DFT results

scheelite-type BaMoO<sub>4</sub> [I4<sub>1</sub>/a] by rev-vdW-DF2 → isotropic shear modulus 25.5 GPa, isotropic Young's modulus 67.4 GPa, isotropic Poisson's ratio 0.320, elastic constant C11 96.0 GPa, elastic constant C12 55.5 GPa, elastic constant C13 44.2 GPa
CaTi2O4-type MgCr<sub>2</sub>O<sub>4</sub> by rVV10 → isotropic shear modulus 91.4 GPa, isotropic Young's modulus 236 GPa, isotropic Poisson's ratio 0.290, elastic constant C11 336 GPa, elastic constant C12 125 GPa, elastic constant C13 79.1 GPa
Sr(NO<sub>3</sub>)<sub>2</sub> [Pa-3] by PBE0 → isotropic shear modulus 11.3 GPa, isotropic Young's modulus 30.2 GPa, isotropic Poisson's ratio 0.340, elastic constant C11 41.2 GPa, elastic constant C12 26.6 GPa, elastic constant C13 26.6 GPa; vs lab value: shear modulus = 13.8 GPa (298 K, Hill average of single-crystal elastic constants), Young's modulus = 30.9 GPa (293 K, Hill average of single-crystal elastic constants), Poisson's ratio = 0.302 (298 K, Hill average of single-crystal elastic constants), C11 = 42.55 GPa (293 K, ultrasonic), C12 = 29.21 GPa (293 K, ultrasonic)
szomolnokite (FeSO<sub>4</sub>·H<sub>2</sub>O) by r2SCAN+U → isotropic shear modulus 24.8 GPa, isotropic Young's modulus 64.1 GPa, isotropic Poisson's ratio 0.293, elastic constant C11 127 GPa, elastic constant C12 59.2 GPa, elastic constant C13 35.1 GPa
1T-TiSe<sub>2</sub> [P-3m1] by PBE+D3 → isotropic shear modulus 30.4 GPa, isotropic Young's modulus 74.1 GPa, isotropic Poisson's ratio 0.219, elastic constant C11 118 GPa, elastic constant C12 25.9 GPa, elastic constant C13 18.8 GPa; vs lab value: C11 = 120 GPa (trigonal, single crystal, inelastic neutron scattering), C12 = 42 GPa
beta-FeB [Pnma] by r2SCANh → isotropic shear modulus 161 GPa, isotropic Young's modulus 371 GPa, isotropic Poisson's ratio 0.156, elastic constant C11 341 GPa, elastic constant C12 85.7 GPa, elastic constant C13 95.1 GPa; vs lab value: Young's modulus = 343 GPa (298 K), Poisson's ratio = 0.15
BaMgF<sub>4</sub> [Cmc2<sub>1</sub>] by r2SCAN+rVV10 → isotropic shear modulus 35.7 GPa, isotropic Young's modulus 89.5 GPa, isotropic Poisson's ratio 0.255, elastic constant C11 147 GPa, elastic constant C12 33.9 GPa, elastic constant C13 66.9 GPa; vs lab value: shear modulus = 33.18 GPa (orthorhombic, 293 K, Hill average of measured single-crystal constants, ultrasonic pulse), Poisson's ratio = 0.269 (orthorhombic, 293 K, Hill average of measured single-crystal constants, ultrasonic pulse)
Zr2SnC MAX phase [P63/mmc] by r2SCAN+D4 → isotropic shear modulus 88.2 GPa, isotropic Young's modulus 218 GPa, isotropic Poisson's ratio 0.238, elastic constant C11 244 GPa, elastic constant C12 69.2 GPa, elastic constant C13 93.9 GPa; vs lab value: Young's modulus = 178 GPa
brownmillerite-type Ca<sub>2</sub>Fe<sub>2</sub>O<sub>5</sub> by BEEF-vdW → isotropic shear modulus 49.6 GPa, isotropic Young's modulus 130 GPa, isotropic Poisson's ratio 0.312, elastic constant C11 184 GPa, elastic constant C12 83.9 GPa, elastic constant C13 77.5 GPa
euclase (BeAlSiO<sub>4</sub>(OH)) by r2SCAN+D3 → isotropic shear modulus 102 GPa, isotropic Young's modulus 252 GPa, isotropic Poisson's ratio 0.237, elastic constant C11 301 GPa, elastic constant C12 87.9 GPa, elastic constant C13 106 GPa
Mn<sub>3</sub>Sn [P6<sub>3</sub>/mmc] by r2SCAN → isotropic shear modulus 41.9 GPa, isotropic Young's modulus 105 GPa, isotropic Poisson's ratio 0.256
CrVO4-type InVO<sub>4</sub> by revTPSS → isotropic shear modulus 40.6 GPa, isotropic Young's modulus 104 GPa, isotropic Poisson's ratio 0.279, elastic constant C11 196 GPa, elastic constant C12 60.9 GPa, elastic constant C13 70.5 GPa